Q: What does LDA give for a nanosheet of Bi3AsSe6 in Cm, monoclinic (2-layer stack)?
A: The calculated E_gap is 0.4 eV.

Task: estimate the PBE+D3(BJ) result for a nanosheet of CeOS in P3m1, trigonal (number of layers: 1).
Answer: calculated E_gap 0.0 eV

Task: estimate the PBE result for the (11-20) facet of R8 Ge (H-capped slab of thickness 7.4 Å).
Answer: calculated E_gap 1.1 eV

Task: estimate the HSE06+D3(BJ)-ATM result for the tungsten molybdenum silicide W2MoSi6 in C222, orthorhombic.
Answer: calculated E_gap 0.3 eV

Task: estimate the LDA (VWN) result for Th2Ga in I4/mcm.
Answer: calculated E_gap 0.0 eV

Q: What does r2SCAN give for half-Heusler LuAuSn (remark: doubtful: so small a gap may close between the k-points)?
A: The calculated E_gap is 0.0 eV.

Q: What does HSE06@PBE give for LaYO3 in R32?
A: The calculated E_gap is 5.6 eV.

Q: What does PBE give for the (10-10) facet of 2H-GeC (H-capped slab of thickness 14.1 Å)?
A: The calculated E_gap is 2.5 eV.

Q: What does r2SCAN+rVV10 give for a (001) thin film of intermetallic Fe3Ni2 (~13 Å slab cut parallel to the {100} planes of the tetragonal parent structure)?
A: The calculated E_gap is 0.0 eV.

Q: What does LDA give for rock-salt RbBr?
A: The calculated E_gap is 3.9 eV.
When it is measured, the band gap is 7.7 eV (single crystal).

Task: estimate the r2SCANh result for the (100) facet of KAgSb2S4 in C2, monoclinic (film thickness 10.2 Å).
Answer: calculated E_gap 2.2 eV

Task: estimate the revPBE result for NaLiCu2Hf4Se10 in Amm2, orthorhombic.
Answer: calculated E_gap 0.5 eV

Task: estimate the HSEsol result for the (11-20) surface of Al3InAsSb3 in R3m (17.3 Å film).
Answer: calculated E_gap 0.9 eV

Task: estimate the PBEsol result for SiO2 in Pna2_1, orthorhombic.
Answer: calculated E_gap 5.6 eV
Experiment gives SiO2 (phase not stated) a band gap of 9.0 eV (indirect).

Q: What does r2SCAN give for a (110) thin film of aluminum phosphide AlP (~12 Å thick, outermost P replaced by N)?
A: The calculated E_gap is 1.0 eV.

Task: estimate the r2SCAN result for Zn2Ge2As3P in C2, monoclinic.
Answer: calculated E_gap 0.9 eV

Q: What does PBE give for the lead telluride PbTe in Fm-3m, cubic?
A: The calculated E_gap is 0.6 eV.
As measured, PbTe (Fm-3m) has a band gap of 0.31 eV (cubic, 298 K).

Task: estimate the HSE03 result for the yttrium aluminum nitride YAl3N4 in Cmmm, orthorhombic.
Answer: calculated E_gap 2.7 eV

Task: estimate the SCAN result for the scandium aluminum antimonide ScAlSb2 in R3m, rhombohedral.
Answer: calculated E_gap 1.1 eV

Task: estimate the HSE06@PBE result for MgSiO3 in C2/m, monoclinic.
Answer: calculated E_gap 6.3 eV
As measured, MgSiO3 (enstatite, Pbca) has a band gap of 8.8 eV (300 K, normal-incidence specular reflectance).

Q: What does B3LYP give for Li2SO in P6_3mc, hexagonal?
A: The calculated E_gap is 1.7 eV.

Q: What does HSE06 give for the (11-20) facet of GaBP2 in P3m1, trigonal (film thickness 3.5 Å)?
A: The calculated E_gap is 2.0 eV.

Task: estimate the GW (G0W0 from PBEsol) result for Li2TaNbO6 in R3.
Answer: calculated E_gap 5.1 eV

Task: estimate the PW91+SOC result for the (110) facet of MoPt2-type VPt2 (film thickness 8.9 Å).
Answer: calculated E_gap 0.0 eV

Q: What does PBE give for the magnesium zinc tin oxide MgZnSn2O6 in R3, rhombohedral?
A: The calculated E_gap is 1.8 eV.

Q: What does PBE give for Sc3InSi4O14 in C2, monoclinic?
A: The calculated E_gap is 4.1 eV.

Task: estimate the HSE06@PBE result for M'-YTaO4 in P2/c, monoclinic.
Answer: calculated E_gap 5.9 eV
When it is measured, the optical gap is 5.1 eV (at an unstated temperature, from absorption and luminescence, on a powder).

Q: What does HSE06@PBE give for a (001) thin film of potassium iodide KI (~11 Å thick, outermost K replaced by Na)?
A: The calculated E_gap is 4.2 eV.

Q: What does PBEsol give for the (11-20) surface of AgBiS2 in R-3m (4.1 Å film)?
A: The calculated E_gap is 2.1 eV.
Experiment gives bulk AgBiS2 (cubic distorted rocksalt, Fm-3m) an optical gap of 0.9 eV (bulk).

Task: estimate the HSEsol result for Si4Ge3Sn in Pm, monoclinic (remark: doubtful: the step to a band edge, which was taken from another method's bands, may not hold here).
Answer: calculated E_gap 0.3 eV

Q: What does PBE give for the (100) surface of VRuN in I-4m2 (8.1 Å film)?
A: The calculated E_gap is 0.0 eV.

Task: estimate the rev-vdW-DF2 result for a nanosheet of TiSeTe in P3m1, trigonal (number of layers: 1).
Answer: calculated E_gap 0.0 eV